compound, space group, case, method, calculated widest gap near the Fermi level [eV], calculated gap between filled and empty levels [eV], experimental value
MgZn5S5Se, P3m1, "neutral S vacancy (site 3 of 5), 36-atom cell", MN15, 3.967, 3.967, -
orthorhombic SnSr₂O₄, Cmce, -, DFT-PBEsol, 2.986, 2.986, "optical gap 4.6 eV (roughly, at an unstated temperature, by optical absorption)"